DFT results

At the GGA-PBE level, Ag3Cd (P63/mmc) (-1.5% uniaxial strain along [0001]) shows a density of electronic states g(E) within roughly 0.2 eV on either side of the Fermi level of 0.221 states/eV per atom, a strain energy of 1.920 meV atom⁻¹ and an applied uniaxial stress (σ > 0 for tension) of -1.985 GPa. According to WC, BiCuOTe (P4/nmm) (+1% equibiaxial strain in (001)) (remark: doubtful) has a density of electronic states g(E) within roughly 0.2 eV on either side of the Fermi level of 0.103 states/eV per atom. At the GGA-PBE level, Ti4Ru2CN (P-3m1) (on the lattice of Ti4Mo2CN) shows a density of electronic states g(E) within roughly 0.2 eV on either side of the Fermi level of 0.690 states/eV per atom. According to GGA-PBE, Sn2AuPd5 (Amm2) has a density of electronic states g(E) within roughly 0.2 eV on either side of the Fermi level of 0.372 states/eV per atom. At the GGA-PBE level, Zr2CSi (Pmmn) shows a density of electronic states g(E) within roughly 0.2 eV on either side of the Fermi level of 0.274 states/eV per atom. At the PBE+D3 level, ordered In0.5Ga0.5P0.5Sb0.5 (Pmn2_1) (in the unit cell of InGaAsSb) (remark: doubtful) shows a density of electronic states g(E) within roughly 0.2 eV on either side of the Fermi level of 0.030 states/eV per atom. According to GGA-PBEsol, YC2 (yttrium dicarbide) (I4/mmm) has a density of electronic states g(E) within roughly 0.2 eV on either side of the Fermi level of 0.394 states/eV per atom and a mean Fermi speed of 5.944 10⁵ m/s. At the GGA-PBE level, TaCrC2 (R-3m) shows a density of electronic states g(E) within roughly 0.2 eV on either side of the Fermi level of 0.467 states/eV per atom, a mean Fermi speed of 3.948 10⁵ m/s, a spin polarization near the Fermi level of 30.58 % and a maximum site-projected spin moment of 1.926 Bohr magnetons. According to PW91, TiFe2BaO6 (P4/mmm) has a density of electronic states g(E) within roughly 0.2 eV on either side of the Fermi level of 0.691 states/eV per atom, a spin polarization near the Fermi level of -16.30 % and a maximum site-projected spin moment of 2.542 Bohr magnetons. According to optB86b-vdW, NbLiS3 (R-3c) (at 16 GPa) has a density of electronic states g(E) within roughly 0.2 eV on either side of the Fermi level of 0.105 states/eV per atom. According to GGA-PBEsol, B1 tantalum(IV) carbide has a density of electronic states g(E) within roughly 0.2 eV on either side of the Fermi level of 0.315 states/eV per atom and a mean Fermi speed of 9.583 10⁵ m/s. At the r²SCAN level, Au2AgSb (R-3m) (at 4.5 GPa) shows a density of electronic states g(E) within roughly 0.2 eV on either side of the Fermi level of 0.373 states/eV per atom. At the GGA-PBEsol level, Zr4CN3 (Cmmm) (uniaxial strain ε = -1% along [001]) shows a density of electronic states g(E) within roughly 0.2 eV on either side of the Fermi level of 0.283 states/eV per atom. According to SCAN, rhombohedral sodium nickel dioxide (at 5 GPa) has a density of electronic states g(E) within roughly 0.2 eV on either side of the Fermi level of 0.478 states/eV per atom, a mean Fermi speed of 1.475 10⁵ m/s, a spin polarization near the Fermi level of 100 % and a maximum site-projected spin moment of 1.026 Bohr magnetons. Experiment gives NaNiO2 (monoclinic Jahn-Teller distorted layered structure, C2/m) at ambient pressure an ordered moment of 1 μB (powder, for Ni, neutron diffraction). At the TPSS level, MoW2Nb2 (Cm) (-3% equibiaxial strain in (001)) shows a density of electronic states g(E) within roughly 0.2 eV on either side of the Fermi level of 0.497 states/eV per atom. At the GGA-PBE level, Ge3C (P3m1) shows a density of electronic states g(E) within roughly 0.2 eV on either side of the Fermi level of 0.120 states/eV per atom.